Simulation summary

formula & symmetry & system & observed & functional & remark & result \\
\hline
HgMn3STe3 & Amm2 & on the lattice of HgZn3STe3 & - & r²SCAN & - & magnetization M 1.87 μB/atom \\
ordered Ba0.5Ca0.5F2 & Cmcm & - & - & r2SCAN+D3(BJ) & - & m_e* 0.67 m₀ \\
1T-VTe2 & P-3m1 & biaxially strained by -1.5% in the (0001) plane & - & HSE06+D3(BJ) & - & lowest optical-branch frequency at the BZ center (negative for an imaginary mode) 103.4 cm⁻¹ \\
Mn3Pt2 & P4/mmm & +2% uniaxial strain along [100], other dimensions held & - & AM05 & not the ground state; doubtful & near-Fermi-level density of states (DOS, window half-width ≈ 0.2 eV) 0.775 states/eV per atom; spin polarization near the Fermi level 8.24 %; maximum local spin moment 3.682 μB \\
GaTaO4 & F-43m & - & GaTaO4 (P2/c): band gap 4.61 eV (powder, diffuse reflectance) & optB86b-vdW & - & computed E_gap 4.56 eV \\
GeSi2 & P3m1 & +1.2% uniaxial deformation along [0001] & - & Tersoff (force field) & - & atomic volume 21.0 Å^3/atom \\
RaCd2Sb2 & P-3m1 & lattice fixed to that of RaCd2As2 & - & MGGAC & - & computed E_gap 0.97 eV \\
Bi3SbS4Br4 & P1 & biaxially strained by -1.2% in the (100) plane & - & r2SCAN+D3(BJ) & without LO-TO splitting & top zone-centre optical mode 321 cm⁻¹ \\
GaS & P63/mmc & - & - & LDA & doubtful: it includes the strain energy of another functional's geometry & total energy with respect to the R3m structure 237.2 meV atom⁻¹ \\
TiZr2Al & I4/mmm & on the lattice of ScZr2Al & - & PBEsol & - & ab-plane electron-phonon resistivity at 300 K 42.68 μΩ-cm; phonon-limited electrical resistivity ρ_c at 300 K 102.1 μΩ-cm; electron-phonon coupling constant λ 0.629; electron mean free path λ (300 K) 2.610 nm \\
YAgSn & P-6m2 & - & - & PBEsol & - & bulk modulus 80 GPa \\
FeRuAl4 & Cmmm & - & - & PET-OMAD-S (machine-learned potential) & - & bulk modulus 157 GPa \\